DFT results

Within GGA-PBE, an antimony dopant on a sulfur site (next to 4 Zn) in trigonal ordered Mg0.5Zn0.5S0.5Se0.5 (No. 156) (1 in 12) is found to have a lattice constant a of 4.051 Å, a lattice constant c of 20.07 Å, a mean distance from the doped site to its 4 nearest neighbours of 2.616 Å and a change in volume per atom of 1.675 %.

MnFe2 (P-3m1) was studied in r2SCAN meta-GGA, where its density of states within about 0.2 eV of the Fermi level equals 0.822 states/eV per atom, its spin polarisation near the Fermi level equals 46.83 % and its largest spin moment on one atom equals 2.457 μB.

orthorhombic ordered SnS0.5Se0.5 (No. 31) was studied in HSE06 hybrid DFT, where its calculated band gap equals 1.2 eV.

Neutral antisite lead on the titanium sublattice in tetragonal lead titanate (under +2% of biaxial strain in the (001) plane, 40-atom cell) was studied in GGA-PBEsol, where its mean outward shift of the defect site's first shell of neighbours equals 0.134 Å and its largest shift of a host atom equals 0.213 Å.

A neutral zirconium vacancy defect in trigonal ZrHf2C3 (No. 164) (24-atom cell) was studied in GGA-PBEsol, where its mean outward shift of the defect site's first shell of neighbours equals 0.088 Å and its largest shift of a host atom equals 0.088 Å.

monoclinic Al5GaAs6 (No. 12) was studied in r2SCAN meta-GGA (remark: doubtful: it includes the strain energy of another functional's geometry), where its formation energy equals -0.3 eV/atom.

A neutral Nb-on-Ta antisite in TiTaNbC3 (P2/m) (24-atom cell) was studied in GGA-PBE, where its mean outward shift of the defect site's first shell of neighbours equals 0.007 Å and its largest shift of a host atom equals 0.008 Å.

Within DFT-LDA, a neutral W interstitial in WMoSe2Te2 (P3m1) (under +2.25% of biaxial strain in the (0001) plane, 24-atom cell, from the pure elements) (remark: doubtful: it includes the strain energy of another functional's geometry) is found to have a formation energy of 3.7 eV.

Within r2SCAN meta-GGA, YNbO4 (P2/c) is found to have a volume of 12 Å³/atom. When YNbO4 (C2/c) is measured, the volume is 12.22 Å³/atom (diffraction).

A (110)-oriented surface of zincblende tin carbide (10.7 Å film, hydrogen-capped) was studied in WC, where its electron affinity equals 2.7 eV.

A nitrogen dopant on an oxygen site in orthorhombic zirconia (No. 68) (under -3.6% of biaxial strain in the (110) plane, 1 in 16) was studied in GGA-PBE, where its lattice constant a equals 4.939 Å, its lattice constant b equals 5.204 Å, its lattice constant c equals 5.090 Å, its mean distance from the doped site to its 10 nearest neighbours equals 2.426 Å and its change in volume per atom equals 0.562 %.

cubic ZnCa3O4 (No. 215) was studied in vdW-DF2 (remark: doubtful), where its hole mass (harmonic mean over directions) equals 6.293 m_e.

Within GGA-PBE, a neutral Ga vacancy (6-fold site) in ScGaO3 (Cm) (30-atom cell, from the pure elements) is found to have a formation energy of 8.2 eV.

Within vdW-DF2, a (10-11)-oriented surface of rhombohedral Al4Ag (No. 166) (10.0 Å film) (remark: doubtful: it includes the strain energy of another functional's geometry) is found to have a surface energy of 0.6 J/m2.

A (11-20)-oriented surface of hexagonal CuNb (No. 194) (8.0 Å film) was studied in GGA-PBEsol, where its mean distance to the nearest neighbour equals 2.391 Å, its distance between the film's outermost nuclei equals 5.915 Å and its shortest distance between two atoms equals 2.331 Å.

A (101)-oriented surface of tetragonal TlCu2S2 (No. 139) (3.6 Å film) was studied in GGA-PBEsol, where its density of states within about 0.2 eV of the Fermi level equals 0.315 states/eV per atom.